DFT results

r2SCAN+rVV10 run on Al3SbO6 in P-3, trigonal finished: average volume per atom = 11.2 Å3/atom
the RPA on formation and cohesion (on r2SCAN's orbitals) run on RbLiS (rubidium lithium sulfide) in P4/nmm, tetragonal finished: compound formation energy from RPA total energies = -1.43 eV atom⁻¹
r²SCAN run on Ba2Sb2Te5 in Pnnm finished: theoretical bandgap energy = 0.84 eV
r2SCAN+rVV10 run on KCoAs (potassium cobalt arsenide) in P4/nmm, tetragonal finished: calculated density = 3.79 g/cm^3, energy relative to competing phases = 83 meV atom⁻¹, E_coh per atom = 3.30 eV atom⁻¹, DOS at EF = 0.60 per eV per atom
r2SCAN+U run on Co2Au2O5 (cobalt gold oxide) in P42mc, tetragonal finished: theoretical bandgap energy = 0.89 eV
PBEsol+DMFT at 600 K with a fixed double counting, paramagnetic run on V3Mn4Ga in Im-3m, double counting: fixed, kelvin: 600 finished: band gap of the paramagnetic state from DMFT = 0.0 eV, mass renormalisation factor within DMFT = 2.00, Sommerfeld parameter γ per f.u. in dynamical mean-field theory (DMFT) = 63.9 mJ/(mol K²), largest dynamically screened local magnetic moment along a single axis in the paramagnetic phase (DMFT) = 0.90 μ_B, max. local √⟨m_z²⟩ (DMFT) = 2.22 μ_B
r2SCAN+rVV10 run on Cu3SnO4 (copper tin oxide) in C2/m, monoclinic finished: maximum atomic magnetic moment μ_max = 0.62 μ_B, μ0M = 0.00 T, energy advantage of parallel spin alignment over the best alternative arrangement = -7.5 meV per magnetic atom
r²SCAN run on Ba3Ti2S6 in I4/mmm, (001) surface finished: surface energy σ = 0.26 J/m²
HSE06 run on NiScRhO5 (nickel scandium rhodium oxide) in P21/c, monoclinic finished: average volume per atom = 9.9 Å3/atom
HSE06 with spin-orbit coupling run on Ba4Ag2PbBi2Te6 in R-3m, rhombohedral finished: Eg,dir − Eg (HSE06+SOC) = 0.15 eV, HSE06 band gap reduction due to spin-orbit coupling = -0.36 eV, HSE06 gap w/o SOC = 0.00 eV
r2SCAN+rVV10 run on Zn2ZrS4 (zinc zirconium sulfide) in P-31m, trigonal finished: average volume per atom = 21.1 Å3/atom
r²SCAN run on TaRe4C5 in Amm2, (102) surface finished: surface energy σ = 3.33 J/m²
G0W0 with spin-orbit coupling run on Sr3Sn2S7 (strontium tin sulfide) in Pbam, orthorhombic finished: theoretical bandgap energy = 1.61 eV
HSEsol run on Rb2PbCl6 (rubidium lead chloride) in Fm-3m, cubic finished: average volume per atom = 29.7 Å3/atom [expt.: volume = 29.43 Å³/atom (diffraction)]
r²SCAN run on YRh2Pt5Al4 in I4/mmm finished: calculated density = 12.75 g/cm^3, energy relative to competing phases = 6 meV atom⁻¹, E_coh per atom = 5.96 eV atom⁻¹, DOS at EF = 0.17 per eV per atom
r²SCAN run on NbV4CrAu2 in P-4m2 (remark: the magnetic order is undecided) finished: net spin moment = 0.26 μB/atom
r²SCAN run on Cr2GaGe (chromium gallium germanide) in I4/mmm, tetragonal finished: E_form = 0.03 eV atom⁻¹
r²SCAN run on NiFeN in P4/mmm finished: E_form = -0.03 eV atom⁻¹
r²SCAN run on RbK2NaRu2O8 in P21/c, monoclinic finished: E_form = -1.50 eV atom⁻¹
r2SCAN+DMFT at 600 K with a fixed double counting run on Ni-Pd-Hg compound NiPd2Hg in P4/mmm, tetragonal, double counting: fixed, bands: r2scan, kelvin: 600 finished: magnetic-ion share of the DMFT DOS at the gap edge where that share is smaller (0 if gapless or if a wide band sets the gap) = 0.00 %
r²SCAN run on Co-Au compound Co3Au in P3, trigonal finished: E_form = 0.04 eV atom⁻¹
r2SCAN+rVV10 run on Fr2SrCdAt6 in P21/c finished: E_form = -1.26 eV atom⁻¹
r²SCAN run on Cu5O4F in P2/c, monoclinic finished: maximum atomic magnetic moment μ_max = 0.61 μ_B, μ0M = 0.00 T, spin polarization ratio at the Fermi energy (absolute value) = 97 %, energy advantage of parallel spin alignment over the best alternative arrangement = -26 meV per magnetic atom
r2SCAN+rVV10 run on Cu6Ga3P10 (copper gallium phosphide) in P-4m2, tetragonal, spin-restricted finished: average volume per atom = 16.4 Å3/atom